When Ni at the Al position (NiAl) in beta-aluminum titanate in #63 (dopant: Ni, 8.33%) is calculated with MS1 (remark: doubtful: the result may owe much to the strain of another method's geometry), the calculated largest energy gap near the Fermi level is 0.927 eV and the calculated ε(lowest unoccupied) − ε(highest occupied) is 0.638 eV. When a neutral vacancy on the Ge sublattice (VGe) (site 1 of 2) in a sheet of ordered Sn0.5Ge0.5Se (calculated in a cell of 32 atoms) is calculated with HSE06 (remark: doubtful: the k-mesh, or the interpolation on it, may be too coarse), the calculated largest energy gap near the Fermi level is 0.798 eV. When neutral Gd on the Sr site (GdSr) in Ruddlesden-Popper SrGd2Al2O7 (calculated in a cell of 48 atoms) is calculated with PBEsol, the calculated largest energy gap near the Fermi level is 2.741 eV and the calculated ε(lowest unoccupied) − ε(highest occupied) is 0.000 eV. When N at the O position (NO) (next to 3 Ge) in TiGeO4 in #47 (dopant: N, 3.12%) is calculated with HSE06, the calculated largest energy gap near the Fermi level is 3.138 eV, the calculated ε(lowest unoccupied) − ε(highest occupied) is 3.138 eV, the total spin moment per cell is 1 Bohr magnetons and the highest spin magnetic moment among all atomic sites is 0.751 Bohr magnetons. We ran PBE0 on Ba2LaRuO6 in #2 (remark: not the ground state; doubtful) and found that its calculated largest energy gap near the Fermi level is 2.931 eV and its calculated ε(lowest unoccupied) − ε(highest occupied) is 2.931 eV. When Pb at the Sb position (PbSb) in a sheet of antimony(III) telluride (Sb2Te3) (dopant: Pb, 5.56%) is calculated with PBEsol, the calculated largest energy gap near the Fermi level is 0.676 eV and the calculated ε(lowest unoccupied) − ε(highest occupied) is 0.000 eV. When Sn at the Sb position (SnSb) (site 1 of 4) in a sheet of ordered Sb2Se1.5Te1.5 (dopant: Sn, 12.5%) is calculated with PBEsol (remark: doubtful: the moment doesn't fit the electron count, so bands are partly filled on this k-mesh), the calculated largest energy gap near the Fermi level is 0.313 eV and the calculated ε(lowest unoccupied) − ε(highest occupied) is 0.000 eV. We ran HSE12 on Sn at the Pb position (SnPb) in lead(II) sulfide (PbS) in #194 (substitution level 1/18) and found that its calculated largest energy gap near the Fermi level is 0.392 eV and its calculated ε(lowest unoccupied) − ε(highest occupied) is 0.392 eV. As measured, undoped PbS (NaCl type, Fm-3m) has a band gap of 0.42 eV (300 K, direct). When GaSH in P1 is calculated with r²SCAN+rVV10, the calculated largest energy gap near the Fermi level is 2.615 eV and the calculated ε(lowest unoccupied) − ε(highest occupied) is 2.615 eV. We ran optB88-vdW+U+SOC on a neutral vacancy on the Pb sublattice (VPb) in UPb2TeO8 in #14 (calculated in a cell of 24 atoms) (remark: doubtful) and found that its calculated largest energy gap near the Fermi level is 1.218 eV. We ran r2SCAN on a neutral F vacancy (3-fold site) in AgNi2GaF8 in Cmmm (24-atom cell) and found that its calculated largest energy gap near the Fermi level is 0.498 eV and its calculated ε(lowest unoccupied) − ε(highest occupied) is 0.485 eV. We ran DD-r²SCANH on BTO (BaTiO3) in #12 and found that its calculated largest energy gap near the Fermi level is 6.506 eV and its calculated ε(lowest unoccupied) − ε(highest occupied) is 6.506 eV. Experimentally, BaTiO3 (P4mm) has a band gap of 3.15 eV. We ran rVV10 on a neutral vacancy on the S sublattice (VS) (site 1 of 3) in CaBiBS4 in #2 (calculated in a cell of 28 atoms) and found that its calculated largest energy gap near the Fermi level is 1.299 eV and its calculated ε(lowest unoccupied) − ε(highest occupied) is 1.299 eV. When Cu at the Mg position (CuMg) in ordered Mg0.5Zn0.5S in #115 (substitution level 1/8) is calculated with HSE06, the calculated largest energy gap near the Fermi level is 2.358 eV, the total spin moment per cell is 1 Bohr magnetons and the highest spin magnetic moment among all atomic sites is 0.554 Bohr magnetons. When Mg2BiPO6 in #63 is calculated with r²SCAN+rVV10, the calculated largest energy gap near the Fermi level is 4.278 eV and the calculated ε(lowest unoccupied) − ε(highest occupied) is 4.278 eV. When O substituting for S in InSbS in C2/m (1 in 12) is calculated with B1WC, the calculated largest energy gap near the Fermi level is 1.588 eV and the calculated ε(lowest unoccupied) − ε(highest occupied) is 1.588 eV. When O at the N position (ON) (site 3 of 3) in B3N2P in #21 (substitution level 1/8) is calculated with TASK, the calculated largest energy gap near the Fermi level is 1.419 eV and the calculated ε(lowest unoccupied) − ε(highest occupied) is 1.419 eV. We ran GW (G₀W₀@r²SCAN) on monoclinic zirconium dioxide in #14 and found that its calculated largest energy gap near the Fermi level is 5.238 eV and its calculated ε(lowest unoccupied) − ε(highest occupied) is 5.238 eV. Experiment gives it a band gap of 5.5 eV. We ran TPSSh on zinc-blende aluminum arsenide and found that its calculated largest energy gap near the Fermi level is 2.097 eV and its calculated ε(lowest unoccupied) − ε(highest occupied) is 2.097 eV. Experiment gives AlAs (F-43m) a band gap of 2.2 eV (298 K). We ran r2SCAN on manganese gallate (MnGa2O4) in #82 and found that its calculated largest energy gap near the Fermi level is 1.130 eV and its calculated ε(lowest unoccupied) − ε(highest occupied) is 1.130 eV. When neutral H in an interstitial position (H_i) in Cu2MnGeS4 in #31 (calculated in a cell of 32 atoms) is calculated with r²SCAN0, the calculated largest energy gap near the Fermi level is 2.434 eV, the calculated ε(lowest unoccupied) − ε(highest occupied) is 2.434 eV, the total spin moment per cell is 19 Bohr magnetons and the highest spin magnetic moment among all atomic sites is 4.502 Bohr magnetons. Measurements on undoped Cu2MnGeS4 (Pmn21) find a band gap of 1.9 eV. We ran HSE06 on P substituting for Si (next to 2 Ge and 2 Si) in Si2GeSn in I212121 (1 in 16) and found that its calculated largest energy gap near the Fermi level is 0.344 eV and its calculated ε(lowest unoccupied) − ε(highest occupied) is 0.000 eV. When BaZrGeO5 in #15 is calculated with r²SCANh, the calculated largest energy gap near the Fermi level is 5.123 eV and the calculated ε(lowest unoccupied) − ε(highest occupied) is 5.123 eV. We ran HSE06 on neutral interstitial Sb (Sb_i) in LaPtSbO6 in #149 (calculated in a cell of 54 atoms) and found that its calculated largest energy gap near the Fermi level is 1.772 eV, its calculated ε(lowest unoccupied) − ε(highest occupied) is 1.345 eV, its total spin moment per cell is 1 Bohr magnetons and its highest spin magnetic moment among all atomic sites is 0.248 Bohr magnetons.